DFT results

1. ordered Rb0.5Li0.5LaO2 (#160): r²SCAN ρ 5.05 g/cm^3, decomposition energy ΔEd (compound minus competing phases) 84 meV per atom, cohesive energy (E_coh) 5.55 eV atom⁻¹
2. PbTa2O6 (P-31m): r²SCAN formation enthalpy -2.7 eV atom⁻¹
3. ZrGe (zirconium germanide) (#62): r²SCAN formation enthalpy -0.9 eV atom⁻¹
4. Ag/Ag(100) (ε = −2%, T = 290 K, F = 3 ML/s): VASP (PBE) downward interlayer diffusion barrier 0.560 eV, log10 of the number of islands per cm² 12.74, bare area fraction of the seed at θ = 1 ML 30.7 %, atoms exchanged into the seed 0.0 %
5. LaCuS2 (lanthanum copper sulfide) (#166): r²SCAN+rVV10 formation enthalpy -1.5 eV atom⁻¹
6. Th2O2TeS (#99), nonmagnetic calculation: r²SCAN formation enthalpy -3.1 eV atom⁻¹
7. CsAu4Sn4 intermetallic (#156): PBE magnetization M 0.0 μB per atom
8. Sc2Ni3 intermetallic (#71): a learned potential, on a structure that the potential relaxed and DFT didn't equilibrium volume V0 from ML force field relaxation only (no DFT relaxation) 15.02 Å^3/atom, formation energy from a machine-learning potential on its own relaxed structure without DFT relaxation -0.458 eV atom⁻¹, MLIP energy above competing phases (MLIP-relaxed structure, no DFT relaxation) 56 meV per atom
9. InAlO3 (indium aluminum oxide) (#194), (10-10) slab: r²SCAN+rVV10 specific surface energy 1.4 J m-2
10. 2H-BAs (thickness 20 µm, doping 3.7e15 cm⁻³): Quantum ESPRESSO (PBE) (remark: an upper limit) tunneling current density at breakdown (log10) -20 A/cm²
11. B1 NaF: HSE06 K_HSE06 50 GPa, HSE06 shear modulus G 33 GPa, modulus of elasticity (HSE06) 80 GPa; vs lab value: bulk modulus 48.5 GPa, shear modulus 30.7 GPa, Young's modulus 77 GPa (cubic, polycrystal, 293 K)
12. ordered Sn0.5Ge0.5S (#36): rev-vdW-DF2 calculated bandgap energy 0.7 eV
13. BaSbO2Cl (#63): r²SCAN energy of the self-trapped hole level above the valence band maximum 1.36 eV, energy gain upon hole self-trapping 0.46 eV
14. KLaBe4N4 (potassium lanthanum beryllium nitride) (#125), gap: HSE06, wavelength: 589, thickness: 500: r²SCAN with independent particles and HSE06's gap, at 589 nm refractive index n at 589 nm (below the direct band gap) 2.18, Δn at 589 nm (for hν < direct Eg) 0.011
15. ThMg intermetallic (#221): r²SCAN ρ 7.45 g/cm^3, decomposition energy ΔEd (compound minus competing phases) 100 meV per atom, cohesive energy (E_coh) 3.73 eV atom⁻¹, D(EF) 0.74 per eV per atom
16. Cd-doped GaP (1×10¹⁷ cm⁻³) under +0.45% strain: VASP (r²SCAN) binding energy Eb 66.9 meV, r_rms 1.81 nm, carrier freezeout temperature (Tfo) 210 K
17. BaLuPt2 intermetallic (#11), (100) slab: r²SCAN work function Φ 1.7 eV
18. AuBO3 (R-3): HSE06 calculated bandgap energy 2.2 eV
19. LaB2 (lanthanum boride) (#191), (11-21) slab: PBE specific surface energy 0.6 J m-2
20. solid solution of 3 mol% MgTe in ZnTe, P-doped at a level of 10^18.3 cm⁻³, grown under hydrogen (10^0 bar, 1000 °C, anion share 0.55) and thermally annealed at 450 °C: our DFT code (r²SCAN) log10 of the hole concentration in cm⁻³ 18.66, common logarithm of the solubility per cubic centimeter 20.08, supersaturation expressed as a chemical potential difference -0.787 eV
21. baddeleyite-type NbON (P21/c): HSE06 calculated bandgap energy 2.7 eV; vs lab value: NbON (P21/c): band gap 2.1 eV (film)
22. RbMgP (rubidium magnesium phosphide) (#129): r²SCAN+rVV10 ρ 2.97 g/cm^3, cohesive energy (E_coh) 2.86 eV atom⁻¹
23. IrB3S3 (Cm): r²SCAN formation enthalpy -0.4 eV atom⁻¹
24. AgZn2GaSe4 (silver zinc gallium selenide) (#121): HSE06 calculated Eg (direct) 1.89 eV
25. ordered In0.25Ga0.75N (#31): r²SCAN ρ 6.41 g/cm^3, decomposition energy ΔEd (compound minus competing phases) 19 meV per atom, cohesive energy (E_coh) 4.25 eV atom⁻¹
26. LaAu2 intermetallic (#74), nonmagnetic calculation: r²SCAN+rVV10 formation enthalpy -0.9 eV atom⁻¹
27. Er3Pt4 intermetallic (#148), (3-2-12) slab: r²SCAN specific surface energy 1.4 J m-2
28. Li2PdCl6 (lithium palladium chloride) (#148), (0001) slab: HSE06, with the vacuum from r²SCAN+rVV10 HSE06-calculated ionization energy (IE) 8.71 eV, depth of the HSE06 conduction band edge below the vacuum level at the most stable surface 5.89 eV
29. TaWB6 (tantalum tungsten boride) (#160): r²SCAN magnetization M 0.0 μB per atom
30. LiLa2VO6 (R-3): r²SCAN formation enthalpy -3.2 eV atom⁻¹
31. CaRh intermetallic (#221): r²SCAN+rVV10 volume 19 Å^3/atom
32. MgCd2I6 (P-31m): DD-RSH-CAM with spin-orbit coupling calculated DD-RSH-CAM minimum direct gap minus fundamental gap 0.10 eV